{"compound": "Ca₄LiB₃N₆", "space_group": "No. 229", "system": "neutral N monovacancy, nitrogen-rich environment", "method": "r2SCAN meta-GGA", "defect formation energy [eV]": 3.76}
{"compound": "Tl₃AsSe₄", "space_group": "No. 62", "method": "r2SCAN meta-GGA", "electronic permittivity by r2SCAN": 9.13}
{"compound": "orthorhombic SnAg₃", "method": "the RPA on formation and cohesion (on r2SCAN's orbitals)", "cohesive energy by the RPA [eV per atom]": 2.91}
{"compound": "V₃Ti₂LiO₈", "space_group": "No. 166", "method": "r2SCAN+U", "remark": "the magnetic order is undecided", "net moment [μB per atom]": 0.15}
{"compound": "CuCd2GaSe2S2", "space_group": "Cm", "method": "r2SCAN+rVV10", "volume [Å³ per atom]": 23.0}
{"compound": "Al₄PtDy₂Si₂", "space_group": "No. 139", "method": "r2SCAN meta-GGA", "energy of formation [eV per atom]": -0.80}
{"compound": "Mg6Pt", "space_group": "Cmcm", "system": "(100) surface", "method": "r2SCAN meta-GGA", "surface energy [J/m²]": 0.87}
{"compound": "Sc₂La₂BaO₇", "space_group": "No. 139", "system": "(1 0 1) slab", "method": "r2SCAN meta-GGA", "ionization potential [eV]": 3.98}
{"compound": "Y3U2O10", "space_group": "C2/m", "method": "r2SCAN+U", "remark": "the magnetic order is undecided", "net moment [μB per atom]": 0.07}
{"compound": "PrInO3", "space_group": "Pnma", "system": "neutral O vacancy", "method": "r2SCAN meta-GGA", "remark": "4f moments left out", "change of the net moment by a vacancy [μB]": 0.00}
{"compound": "CaY2S4", "space_group": "Pnma", "experimental value": "density = 3.48 g/cm³ (Yb3S4 type, low-temperature modification, X-ray)", "method": "r2SCAN meta-GGA", "density [g/cm³]": 3.46, "energy above competing phases [meV/atom]": 22, "cohesive energy [eV/atom]": 5.57}
{"compound": "EuPr₅", "space_group": "No. 65", "system": "(0 1 0) slab", "method": "r2SCAN meta-GGA", "remark": "on the Pr side of (010), next to Pr", "barrier to splitting adsorbed H2 in r2SCAN [eV]": 0.04, "energy of H2's fragments side by side in r2SCAN [eV]": -1.38, "transition-state energy for splitting H2 in r2SCAN [eV]": -0.26}
{"compound": "Ga₂Cu₂Te₃Se", "space_group": "No. 5", "method": "HSE06+D3", "energy of formation [eV per atom]": -0.40}
{"compound": "AlTa₂ZrC₂", "space_group": "No. 194", "method": "r2SCAN meta-GGA", "density [g/cm³]": 10.02, "energy above competing phases [meV/atom]": 6, "cohesive energy [eV/atom]": 7.48, "states at Fermi level [per eV per atom]": 0.24}
{"compound": "La7YCu16O32", "space_group": "C2", "method": "HSE06 hybrid DFT", "volume [Å³ per atom]": 11.9}
{"compound": "SrRhSb", "space_group": "Pnma", "method": "r2SCAN meta-GGA", "shear modulus [GPa]": 30, "Young's modulus [GPa]": 79}
{"compound": "Co₃Mg₂Si", "space_group": "No. 166", "method": "DFT (PBEsol)", "energy of formation [eV per atom]": -0.27}
{"compound": "RbB₆", "space_group": "No. 221", "method": "r2SCAN meta-GGA", "net moment [μB per atom]": 0.00}
{"compound": "Cu8Mg16In7MoSe32", "space_group": "P1", "method": "r2SCAN+rVV10", "largest atomic moment [μB]": 1.93, "magnetisation [T]": 0.00, "lead of parallel spins over the best other order [meV per magnetic atom]": -1}
{"compound": "Ga₂GeTe", "space_group": "No. 122", "method": "r2SCAN meta-GGA", "shear modulus [GPa]": 33, "Young's modulus [GPa]": 83}
{"compound": "Zn₄MgS₅", "space_group": "No. 156", "method": "r2SCAN+rVV10", "bulk modulus [GPa]": 76}
{"compound": "Mn3Ni5", "space_group": "P4/mmm", "method": "r2SCAN meta-GGA", "shear modulus [GPa]": 97, "Young's modulus [GPa]": 245}
{"compound": "Ru₃Sc₅", "space_group": "No. 193", "system": "(10-11) slab", "method": "r2SCAN meta-GGA", "work function [eV]": 3.44}
{"compound": "AlInCu₂Te₄", "space_group": "No. 82", "method": "DD-r2SCANH with spin-orbit coupling", "excess of the least direct gap over the band gap by DD-r2SCANH [eV]": 0.02}
{"compound": "TaZrB₄", "space_group": "No. 191", "system": "(10-12) slab", "method": "r2SCAN meta-GGA", "adsorption energy of H by r2SCAN [eV]": -0.82, "adsorption energy of OH by r2SCAN [eV]": -1.508, "adsorption energy of H less that of OH by r2SCAN [eV]": 0.69}
{"compound": "NdCsS₂", "space_group": "No. 166", "method": "HSE06 hybrid DFT", "remark": "4f levels left out", "calculated least direct gap [eV]": 3.42}
{"compound": "SnMn₅Cl₁₂", "space_group": "No. 12", "method": "r2SCAN+U+rVV10", "remark": "the magnetic order is undecided", "largest atomic moment [μB]": 4.52, "magnetisation [T]": 0.14, "lead of parallel spins over the best other order [meV per magnetic atom]": 0.0}
{"compound": "Mg₄TeSe₃", "space_group": "No. 31", "system": "ion: Mn2+, site: Mg", "method": "a hybrid's calculation of manganese's light (HSE06 ΔSCF on r2SCAN+U's structure, scaled to measurement)", "energy of Mn²⁺'s emission [eV]": 2.166}
{"compound": "LaAuO2", "space_group": "P63/mmc", "system": "(11-20) surface", "method": "r2SCAN meta-GGA", "surface energy [J/m²]": 0.79}
{"compound": "Ta₄CN", "space_group": "No. 12", "system": "V at infinite dilution", "method": "r2SCAN meta-GGA", "heat of solution of V [eV]": -0.19, "heat of solution of V at saturation [eV]": 0.30, "change of volume by one atom of V [Å³]": -3.2}
{"compound": "PdTe₄", "space_group": "No. 53", "system": "(0 1 0) slab", "method": "r2SCAN+rVV10", "work function [eV]": 5.04}
{"compound": "Sn₃Cu₃S₈", "space_group": "No. 166", "method": "r2SCAN meta-GGA", "density [g/cm³]": 4.82, "energy above competing phases [meV/atom]": 28, "cohesive energy [eV/atom]": 3.65, "states at Fermi level [per eV per atom]": 0.25}